DFT results

Compound & Space group & Theory & Resistivity at 300 K [μΩ cm] & experiment \\
\hline
HfSiS & P4/nmm & GGA-PBEsol & 16 & resistivity = 33 μΩ cm (PbFCl-type tetragonal, single crystal, in the basal plane, 300 K, electrical transport) \\
CaTh3As4 & Pm-3m & GGA-PBEsol & 18 & - \\
CaCu5-type SrCu5 & P6/mmm & r²SCAN & 10 & - \\
LaRu2GeSi & I4mm & r²SCAN & 18 & - \\
CsCl-type CaPd & Pm-3m & GGA-PBEsol & 8 & - \\
NbW & P4/nmm & r²SCAN & 5 & - \\
LiZr3N4 & Pm-3m & r²SCAN & 21 & - \\
Nb2TcOs & Fm-3m & GGA-PBEsol & 28 & - \\
LiYCu2Sb2 & P-3m1 & r²SCAN & 43 & - \\
Rh3InPbS2 & R-3m & r²SCAN & 77 & - \\
C15 NaPt2 & Fd-3m & r²SCAN & 11 & - \\
SrHf2N3 & P-3m1 & GGA-PBEsol & 22 & - \\
La2ThAl & Cmcm & GGA-PBEsol & 173 & - \\
SrCu & P63/mmc & GGA-PBEsol & 13 & - \\
Li2AuSn2 & I41/amd & GGA-PBEsol & 17 & - \\
Li2PdAg3 & P-3m1 & r²SCAN & 3 & - \\
La3MgN & Pm-3m & r²SCAN & 44 & - \\
LiYSbAs & P4/nmm & r²SCAN & 15 & - \\
Ag3O & P-31m & GGA-PBEsol & 37 & - \\
SrRuP & P4/nmm & r²SCAN & 34 & - \\
CaGa & Cmcm & r²SCAN & 40 & - \\
D022 NbPd3 & I4/mmm & r²SCAN & 13 & - \\
Ni2AlSi & P63/mmc & r²SCAN & 6 & - \\
CaRhH3 & Pm-3m & r²SCAN & 2 & - \\
Zn2AlSiP4 & I-42m & GGA-PBEsol & 40 & - \\
LiPdAl2 & Fm-3m & r²SCAN & 6 & - \\
LaThB2N2 & Amm2 & r²SCAN & 14 & - \\
HfAuZn & P63/mmc & GGA-PBEsol & 30 & - \\
CeNiBe & P-62m & r²SCAN & 66 & - \\
Y3GaBr3 & Pm-3m & GGA-PBEsol & 30 & - \\
SrIr2GeSi & I4mm & r²SCAN & 17 & - \\
SrThAu2Ge2 & P-3m1 & GGA-PBEsol & 69 & - \\